crystal & space group & system & method & remark & result & experiment \\
\hline
In$_{2}$GaAlTe$_{4}$ & C2 & - & r2SCAN meta-GGA & without LO-TO splitting & highest zone-center phonon 312 cm⁻¹ & - \\
GaAs & P4$_{2}$/mnm & - & r2SCAN meta-GGA & - & density 5.002 g/cm³; mean distance to the nearest neighbour 2.437 Å; lattice constant a 6.920 Å; lattice constant c 4.011 Å; mean distance from Ga to its 4 nearest neighbours 2.459 Å & GaAs (cubic, F-43m): density 5.32 g/cm³ (298 K) \\
Hf$_{2}$Pb$_{2}$CGe$_{3}$ & Pmm2 & - & HSE06 hybrid DFT & without LO-TO splitting & highest zone-center phonon 615 cm⁻¹ & - \\
Cs4RbAgO2Te & P4/mmm & - & DFT (PBEsol) & - & formation energy -1.0 eV per atom & - \\
LaPd$_{2}$Sb & R-3m & - & PET-OMAD-S (machine-learned potential) & - & elastic constant C44 19.88 GPa; Poisson's ratio (Hill average) 0.359; longitudinal speed of sound in a polycrystal 3.730 km/s; transverse speed of sound in a polycrystal 1.748 km/s; elastic Debye temperature 209.6 K & - \\
In$_{2}$Al$_{3}$P$_{4}$As & R3m & - & GFN1-xTB (tight binding) & - & lowest optical phonon at the zone centre (negative if imaginary) 25.41 cm⁻¹ & - \\
Nb$_{2}$CrZn & P4/mmm & - & RPA@r²SCAN & - & formation energy 0.0 eV per atom & - \\
Co$_{4}$HfZrSi$_{4}$ & Cmmm & - & DFT (PBEsol) & - & formation energy -0.9 eV per atom & - \\
Al$_{2}$Ge & P-3m1 & - & rVV10 & - & lowest optical phonon at the zone centre (negative if imaginary) 162.2 cm⁻¹ & - \\
SrCdSbH & P3m1 & on the lattice of SrZnSbH & HSE06 hybrid DFT & - & computed band gap 1.7 eV & - \\
Ta$_{2}$O$_{5}$ & Pmmn & +1% uniaxial strain along [001] & r2SCAN meta-GGA & - & lattice constant a 3.833 Å; lattice constant b 12.97 Å; lattice constant c 3.915 Å; density 7.542 g/cm³; mean distance to the nearest neighbour 1.890 Å; shortest distance from O to its first shell of neighbours 1.838 Å & unstrained Ta2O5 (orthorhombic): density 8.27 g/cm³ \\
Na$_{2}$InI$_{3}$ & Immm & - & DFT (PBEsol) & - & static dielectric constant 13 & - \\
InSb & R-3m & - & r2SCAN meta-GGA & - & volume 28 Å³ per atom & InSb (F-43m): volume 33.85 Å³/atom (diffraction) \\
ordered Sr$_{0.75}$Ca$_{0.25}$S & Cmmm & - & DFT-LDA & - & volume 25 Å³ per atom & - \\
Sr$_{4}$SbCl$_{5}$ & Immm & on the lattice of Ba4SbCl5 & r2SCAN meta-GGA & - & lowest optical phonon at the zone centre (negative if imaginary) -58.38 cm⁻¹; mean electronic relative permittivity 3.255; long-wavelength refractive index (mean over directions) 1.804 & - \\
Ni3C & R-3c & +1% uniaxial strain along [11-20] & HSEsol & - & volume 9 Å³ per atom & - \\
Cd$_{3}$SbBrCl$_{2}$ & Pm & - & DFT (PBEsol) & - & longitudinal speed of sound in a polycrystal 2.241 km/s; transverse speed of sound in a polycrystal 1.205 km/s; elastic Debye temperature 124.8 K & - \\
Ir$_{2}$ZnAl & I4/mmm & - & r²SCAN+SOC & - & volume 13 Å³ per atom & - \\
HfZr$_{2}$C$_{2}$ & R-3m & - & r2SCAN meta-GGA & - & phonon-limited resistivity at 300 K 21 μΩ cm & - \\
Rb$_{2}$PBr$_{5}$ & I4mm & - & HISS & - & volume 36 Å³ per atom & - \\
YPt6Sb & P4/mmm & - & optPBE-vdW & - & volume 18 Å³ per atom & - \\
CsScS2 & P63/mmc & -3% uniaxial strain along [1-100] & r2SCAN meta-GGA & - & lowest optical phonon at the zone centre (negative if imaginary) 48.23 cm⁻¹ & - \\
NbAuAl & P6$_{3}$/mmc & - & WC & - & formation energy -0.3 eV per atom & - \\
Hf3CN2 & Immm & - & HSE06 hybrid DFT & doubtful: it includes the strain energy of another functional's geometry & formation energy -1.6 eV per atom & - \\